Calculated properties

According to the Hubbard-I limit (on PBEsol, with multiplets scaled to measurement), orthorhombic Ga₃CoSm₂ in Pmm2 has a height of the empty 4f level above the Fermi level of 1.33 eV and a valence of the lanthanide in the Hubbard-I limit of 3. At the r2SCAN+U level, zircon-type CrDyO₄ (remark: 4f moments left out) shows a net moment of 0.2 μB/atom. According to DFT-r2SCAN, Ca2PbS3 in P-3m1 has a volume of 24 Å³/atom. According to optB86b-vdW, PI3·H2O in Cm has a net moment of 0.0 μB/atom. At the G₀W₀@r2SCAN (with r2SCAN's spin-orbit coupling added) level, BaSrAu4O4 in I-4m2 shows a computed least direct gap by G0W0 with spin-orbit coupling of 2.19 eV and a computed excess of the least direct gap over the band gap by G0W0 with spin-orbit coupling of 0.00 eV. At the DFT-r2SCAN level, K2NaAlAs2 in Ibam shows an energy of formation of -0.7 eV/atom. At the r2SCANh level, rhombohedral LuSBr in R-3m shows a net moment of 0.0 μB/atom. At the r2SCAN+U+rVV10 level, monoclinic MnRbO₂ in P2₁/m shows a largest atomic moment of 3.29 μB, a magnetisation of 0.00 T and a lead of parallel spins over the best other order of -46.9 meV per magnetic atom. At the DFT-PBE level, tetragonal Pd₂OCl₂ in I4₁/amd shows a density of 4.77 g/cm³, an energy above competing phases of 35 meV/atom and a cohesive energy of 3.15 eV/atom. According to HSE06+D3, Li3YI6 in C2/m has a volume of 31 Å³/atom. At the r2SCAN+rVV10 level, orthorhombic FeYO₃ in Pnma shows a largest atomic moment of 3.79 μB, a magnetisation of 0.00 T and a lead of parallel spins over the best other order of -286 meV per magnetic atom. Experimentally, it has a saturation magnetisation of 0.0105 T (orthoferrite, single crystal). According to DD-r2SCANH, triclinic Ca₂Al₂B₄O₁₁ in P-1 has an excess of the least direct gap over the band gap by DD-r2SCANH of 0.05 eV. According to r2SCAN+rVV10, AgAuS in C2/m has a volume of 22 Å³/atom. According to DFT (LDA), claudetite (As2O3) in P21/c has an energy of formation of -1.4 eV/atom. In the lab, it shows a formation enthalpy of -312.8 kcal/mol for As4O6, or -1.356 eV/atom (monoclinic, 298 K). According to DFT-r2SCAN, orthorhombic GaLiH₄ in Cmcm has a density of 2.09 g/cm³, an energy above competing phases of 9 meV/atom and a cohesive energy of 2.45 eV/atom. At the DFT-r2SCAN level, trigonal Pd₃H₂ in P-3m1 shows a net moment of 0.0 μB/atom. According to DFT-r2SCAN, SnGe2O6 in P42/mnm has a shear modulus of 126 GPa and a Young's modulus of 320 GPa. According to HSEsol, BaMg2P2 in I4/mmm has a volume of 23 Å³/atom. At the DFT-r2SCAN level, Eu2IrCu3 in R-3m shows an energy of formation of -0.3 eV/atom. According to DFT-HSE06, KTh2Se6 in Immm has an energy of formation of -1.6 eV/atom. According to DFT-r2SCAN, rhombohedral Be₈Ni₉Y₂ in R-3m has a volume of 11 Å³/atom. According to DFT-r2SCAN, cubic Na₂Ba₂O₆ in I2₁3 has a density of 4.28 g/cm³, an energy above competing phases of 175 meV/atom and a cohesive energy of 3.88 eV/atom. At the DFT-PBE level, monoclinic BiTl₃Br₆ in P2₁/c shows a density of 5.51 g/cm³, an energy above competing phases of -13 meV/atom and a cohesive energy of 2.53 eV/atom. According to DFT-HSE06, LaSbSiO6 in P21/m has a computed band gap of 4.5 eV.